{"compound": "rhombohedral LiMoC₂ (112̄0) surface", "space_group": "R3̄m", "system": "7.7 Å film", "method": "r2SCAN meta-GGA", "density of states within about 0.2 eV of the Fermi level [states/eV per atom]": 0.209}
{"compound": "anti-CdCl2-type Y₂C (112̄0) surface", "system": "8.9 Å film", "measured": "Y2C (R-3m): work function = 2.9 eV (polycrystal, photoelectron spectroscopy)", "method": "r²SCAN+rVV10", "work function [eV]": 2.90}
{"compound": "TiMoPt2Ni2", "space_group": "Cm", "system": "(010) surface, 4.1 Å film", "method": "GGA-PBEsol", "work function [eV]": 4.63}
{"compound": "trigonal ScAl₅N₆", "space_group": "P31m", "method": "GGA-PBE", "mean electronic relative permittivity": 5.014, "long-wavelength refractive index (mean over directions)": 2.239, "birefringence (extraordinary less ordinary index)": 0.044}
{"compound": "orthorhombic Ba₂BiSbO₄Cl₂", "space_group": "Amm2", "system": "Bi_Ba⁰ defect (site 2 of 2), 30-atom cell", "method": "GGA-PBEsol", "remark": "doubtful: the moment doesn't fit the electron count, so bands are partly filled on this k-mesh", "net spin moment of the cell [μB]": 0.674, "largest spin moment on one atom [μB]": 0.116}
{"compound": "chalcopyrite MgSiP2", "space_group": "I-42d", "system": "neutral Si vacancy, 32-atom cell", "measured": "undoped MgSiP2 (chalcopyrite, I-42d): band gap = 2.03 eV (298 K, pseudodirect, E perpendicular to c, photoconductivity)", "method": "GGA-PBEsol", "calculated widest gap near the Fermi level [eV]": 0.994, "calculated gap between filled and empty levels [eV]": 0.994}
{"compound": "rock-salt PbTe (001) surface", "system": "16.1 Å film", "measured": "PbTe (Fm-3m): electron affinity = 4.6 eV", "method": "PW91", "electron affinity [eV]": 3.74}
{"compound": "Li3AlGa2O6", "space_group": "C2/m", "method": "revPBE", "mean electron mass [electron masses]": 0.43}